Simulation summary

* tetragonal Pb3S2Se in I4/mmm, no. 139: PBE E_f -0.55 eV atom⁻¹
* bcc elemental iron, +4.5% (111) biaxial strain: PBEsol (remark: doubtful) near-EF spin polarization 35.04 %, strain energy 50.75 meV/atom
* triclinic CrSr2N3 in P-1, no. 2, at 6 gigapascals: PET-OMat-S (machine-learned potential) volume 14.9 A^3/atom; vs measured: CrSr2N3 (P-1) at ambient pressure: volume 15.60 Å³/atom (173 K, diffraction)
* rhombohedral ordered PbS0.5Se0.5 in R-3m, no. 166: PBE volume 28.5 A^3/atom